Computed values

formula, space group, method, atomic volume [Å3/atom], lab value
Fe₂Se₃S, #4, r2SCAN meta-GGA, 15.3, -
HgPbF₆, #98, DFT (PBEsol), 13.0, -
Sn₂Pt₂Ce, #129, r2SCAN meta-GGA, 22.5, volume = 21.79 Å³/atom (diffraction)
Fe₄N₃, #215, r2SCAN meta-GGA, 10.8, -
Pt₇RhB, #107, r2SCAN meta-GGA, 14.4, -
Co₂OBr₂, #119, r2SCAN meta-GGA, 20.6, -
Ba3PbO5, P4/mmm, r2SCANh, 18.7, -
VCuCs₂S₄, #44, r2SCAN+rVV10, 28.2, -